DFT results

## MnCoSn [Cmcm]
r2SCAN results
net magnetic moment: 1.52 μB/atom
observed: MnCoSn (Ni2In type, P63/mmc): saturation moment per atom 0.7 μB

## trigonal O₆RuSrTe [P312], -0.75% biaxial strain in the (0001) plane
SCAN results
net magnetic moment: 0.22 μB/atom

## tetragonal intermetallic MnPd [P4/mmm]
HSE06 results
remark: not the ground state
net magnetic moment: 2.34 μB/atom

## tetragonal intermetallic Mn₂FeGa [P4/mmm]
PBEsol results
net magnetic moment: 1.40 μB/atom
observed: Mn2FeGa (tetragonal Heusler (D0_22-type), I4/mmm): saturation moment per atom 0.1775 μB (5 K, magnetometry)

## tetragonal BaLaMn₂S₅ (barium lanthanum manganese sulfide) [P4/mmm]
PBEsol+SOC results
net magnetic moment: 0.94 μB/atom

## tetragonal intermetallic IrMn [P4/mmm], +1.5% biaxial strain in the (001) plane, other dimensions held
PBEsol results
net magnetic moment: 0.00 μB/atom

## LaCeCu2Ge2 [P-6m2], on the lattice of LaCeCu2Si2
PBEsol results
net magnetic moment: 0.13 μB/atom

## hexagonal AsHf₆MnP [P6̄], spins alternating (10-11) planes
PBEsol results
remark: doubtful
net magnetic moment: 0.00 μB/atom

## tetragonal intermetallic ScHfCoZn [P4mm], spins alternating (001) planes
TASK results
remark: doubtful
net magnetic moment: 0.00 μB/atom

## ZrScTi2V2Ru2 [P-4m2]
HSE06 results
net magnetic moment: 0.00 μB/atom

## orthorhombic Sr₄TiCoO₈ (strontium titanium cobalt oxide) [Cmmm], at 8 GPa
r2SCAN results
net magnetic moment: 0.07 μB/atom

## orthorhombic ordered Hf₂Fe₂AuRhAl₀.₅In₁.₅ [Fmm2]
HSE06 results
net magnetic moment: 0.73 μB/atom

## rhombohedral CrNiF₆ (chromium nickel fluoride) [R3̄], -1% biaxial strain in the (0001) plane
r2SCAN results
net magnetic moment: 0.00 μB/atom

## orthorhombic intermetallic Fe₃Ir₃Co₈ [Cmmm]
PBEsol results
net magnetic moment: 1.42 μB/atom

## tetragonal intermetallic HfFePd₆ [P4/mmm], -2.4% biaxial strain in the (001) plane
HSE06 results
net magnetic moment: 0.56 μB/atom

## trigonal intermetallic Ir₂Co₇Ni [P3m1]
r2SCAN results
net magnetic moment: 1.44 μB/atom

## tetragonal CuO₆SeSr₂ [I4/m]
PBEsol results
net magnetic moment: 0.10 μB/atom

## monoclinic intermetallic CoRu₅Sn₆ [C2/m]
PBEsol results
net magnetic moment: 0.20 μB/atom

## tetragonal intermetallic Co₂MnGa [P4/mmm], started as P4/mmm (form 2)
r2SCAN results
net magnetic moment: 1.11 μB/atom
observed: Co2MnGa (phase not stated): saturation moment per atom 1 μB (low temperature compared to Tc, SQUID magnetometry)

## orthorhombic intermetallic Cu₃Co [Immm]
PBEsol results
net magnetic moment: 0.33 μB/atom

## tetragonal CFe₇InN [P4₂/mmc]
r2SCAN results
net magnetic moment: 1.68 μB/atom

## cubic FeO₆Pb₂Sb [Fm3̄m]
MS1 results
remark: not the ground state; doubtful: the cell isn't fully relaxed
net magnetic moment: 0.50 μB/atom

## D022-GaMn₃ [I4/mmm]
PBEsol results
remark: not the ground state
net magnetic moment: 1.16 μB/atom
observed: saturation moment per atom 0.25 μB (tetragonal D0_22, approximate value)

## rhombohedral CrGaF₆ (chromium gallium fluoride) [R3̄]
PBEsol+U results
net magnetic moment: 0.38 μB/atom

## tetragonal intermetallic Fe₆CoMn₂Ni₃ [P4mm], on the lattice of Fe6CoPt2Ni3
PBEsol results
remark: doubtful
net magnetic moment: 1.60 μB/atom

## monoclinic TiMnTe₄ (titanium manganese telluride) [C2/m]
MS1 results
net magnetic moment: 0.55 μB/atom

## TiCr2NbO8 [C222]
AM05 results
net magnetic moment: 0.42 μB/atom

## Rb2CoF6 [Fm-3m], on the lattice of Cs2CoF6
r2SCAN results
net magnetic moment: 0.56 μB/atom

## B2 MnNi [Pm3̄m]
PBEsol+SOC results
net magnetic moment: 2.14 μB/atom

## rhombohedral Cu₂Cr₃TaS₈ (copper chromium tantalum sulfide) [R3̄m], spins up-up-down
r2SCAN results
net magnetic moment: 0.21 μB/atom

## cubic VGaF₃ (vanadium gallium fluoride) [Pm3̄m], +2% biaxial strain in the (001) plane
PBEsol+U results
net magnetic moment: 0.00 μB/atom

## Fe2Au3Ge [P63/mmc], on the lattice of Fe2Cu3Ge
r2SCAN results
net magnetic moment: 0.94 μB/atom